vdW-DF3-opt2 run on Heusler Ni2NbGa [Fm-3m] finished: cell parameter a = 5.951 Å; vs observed: a = 5.956 Å (experimental value quoted from Waki et al.)
HSE06 hybrid DFT run on Heusler Rh2MnSn finished: total magnetic moment per atom = 1.28 Bohr magnetons per atom; vs observed: saturation moment per atom 0.775 μB (L21, spontaneous magnetisation at 4.2 or 5 K)
G0W0 and the Bethe-Salpeter equation, for the lowest exciton, which may be dark or indirect run on sillenite-type Bi12GeO20, r2SCAN-optimized structure (remark: estimated for the indirect exciton, with the direct one at 3.87 eV) finished: calculated optical bandgap (E_g^opt) = 3.53 eV; vs observed: optical gap 3.0 eV (absorption edge, approximate)
PBE0 run on CsYTe3O8 [R-3] finished: average volume per atom = 17.4 Å^3/atom; vs observed: volume 17.48 Å³/atom (298 K, diffraction)